1. AlCu (R-3m, rhombohedral), substitutional iron on the copper site (Fe_Cu), 1 out of 16: PET-OMat-S (machine-learned potential) substitution energy 0.15 eV
2. Al12Mo (Im-3, cubic): LDA calculated band gap 0.00 eV
3. AsIn4Sb3 (P-43m, cubic): MACE-MPA-0 (machine-learned potential) highest zone-centre vibration of the computed cell 188.2 cm⁻¹, energy of mixing from InSb and InAs in the F-43m structure 9.430 meV/atom
4. CuCrS2 (copper chromium disulfide) (R3m, rhombohedral), neutral missing copper atom (V_Cu), cell size N_atoms = 28: PBEsol net spin moment of the cell 20 μB, largest spin moment on one atom 2.773 μB
5. BiSeCl (bismuth selenochloride) (Pnma, orthorhombic), neutral missing chlorine atom (V_Cl), 24 atoms per supercell, pure elements as reference: PBE+D3 (remark: doubtful: it includes the strain energy of another functional's geometry) defect formation energy 2.66 eV
6. MoSe6Te2W3 (Pmm2, orthorhombic), substitutional arsenic on the selenium site (As_Se) (site 3 of 3), 1 out of 12: LDA (remark: doubtful) net spin moment of the cell 0.000 μB, largest spin moment on one atom 0.000 μB
7. Al4As3Sb (Cm, monoclinic), (010) surface plane, thickness t = 4.1 Å: HSE06@PBE calculated smallest direct gap 2.601 eV
8. AgCo2Cu4 (C2/m, monoclinic): PET-OMat-S (machine-learned potential) energy of formation 0.18 eV per atom
9. CGeSn2 (P-4m2, tetragonal): PBE volume 22.7 Å³ per atom
10. CPTiW (R3m, rhombohedral), (11-20) surface plane, thickness t = 6.3 Å: PBEsol work function 4.32 eV
11. Al2NbRu4Ti (R-3m, rhombohedral): PET-OMat-S (machine-learned potential) (remark: without LO-TO splitting) top optical phonon 306 cm⁻¹
12. InAl4P3As2 (Cm): r2SCAN calculated widest gap near the Fermi level 1.598 eV, calculated gap between filled and empty levels 1.598 eV
13. GeN2OSi (Cm, monoclinic), (010) surface plane, thickness t = 7.5 Å: r2SCAN+rVV10 ionization potential 6.75 eV
14. wolframite-type scandium tantalate, (010) surface plane, thickness t = 17.0 Å: PBEsol electron affinity 2.99 eV
15. epsilon-iron, (0001) surface plane, thickness t = 5.8 Å: PBEsol (remark: doubtful) work function 5.26 eV [observed: Fe (Im-3m): work function = 4.31 eV (recommended value for pure surface)]
16. Bi4O4Cl3Br (Amm2), neutral Bi interstitial, 24-atom cell, from the pure elements: LDA (remark: doubtful: it includes the strain energy of another functional's geometry) defect formation energy 2.39 eV
17. ScInN2 (P3m1), (11-20) surface, 8.9 Å film: r2SCAN+D3(BJ)-ATM surface energy 1.78 J/m²
18. CrPS4 (C2/m): r2SCAN largest spin moment on one atom 2.971 μB [observed: ordered moment = 2.8 μB (for Cr, give or take 0.1, at 3 K, by neutron diffraction, on a powder)]
19. α-quartz beryllium fluoride (P3121, trigonal), (0001) surface plane, thickness t = 10.6 Å: LDA electron affinity 2.63 eV
20. AlGa2P3 (Cm, monoclinic), neutral missing gallium atom (V_Ga), cell size N_atoms = 30: HSE06+D3(BJ) calculated widest gap near the Fermi level 1.161 eV, calculated gap between filled and empty levels 0.463 eV, net spin moment of the cell 3 μB, largest spin moment on one atom 0.292 μB
21. FeAsS (iron sulfarsenide) (P21/c, monoclinic), substitutional tin on the arsenic site (Sn_As), x_Sn = 25%: LDA (remark: doubtful) net spin moment of the cell 0.386 μB, largest spin moment on one atom 0.145 μB
22. O8Ti3Zr (Cmmm, orthorhombic), neutral antisite zirconium on the titanium sublattice (Zr_Ti) (site 1 of 2), cell size N_atoms = 24: r2SCAN mean outward shift of the defect site's first shell of neighbours 0.096 Å, largest shift of a host atom 0.127 Å
23. GeMgO4Zn (Imma, orthorhombic), substitutional copper on the zinc site (Cu_Zn), 1 out of 4: PBEsol net spin moment of the cell 0.999 μB, largest spin moment on one atom 0.602 μB
24. MoNW (I-4m2, tetragonal): PBEsol energy of formation -0.34 eV per atom
25. rock-salt lead sulphide, (001) surface plane, thickness t = 18.1 Å: PBEsol electron affinity 3.54 eV [observed: PbS (Fm-3m): electron affinity = 4.6 eV (300 K)]
26. Mg4Zn2O5Cl (P3m1), far pair: SCAN calculated widest gap near the Fermi level 1.634 eV, calculated gap between filled and empty levels 1.398 eV
27. β-nickel monoaluminide: PBEsol volume 11.7 Å³ per atom [observed: volume = 11.96 Å³/atom (diffraction)]
28. CaPd5 (P6/mmm, hexagonal), substitutional silver on the palladium site (Ag_Pd) (8-fold site), 1 out of 30: PBEsol lattice constant a 5.255 Å, lattice constant c 4.406 Å, mean distance from the doped site to its 8 nearest neighbours 2.687 Å, change in volume per atom 0.485 %
29. CNNbZr (R3m, rhombohedral), (11-20) surface plane, thickness t = 8.0 Å: PBEsol mean distance to the nearest neighbour 2.119 Å, distance between the film's outermost nuclei 6.357 Å, shortest distance between two atoms 2.043 Å
30. B2 MnNi, (110) surface plane, thickness t = 10.3 Å: r2SCAN net moment 2.34 μB per atom
31. SSeZn2 (R3m, rhombohedral), (11-20) surface plane, thickness t = 3.9 Å: PBEsol surface energy 0.36 J/m²
32. AlIr2Si2 (P-3m1, trigonal), (10-10) surface plane, thickness t = 3.6 Å: PBEsol work function 4.97 eV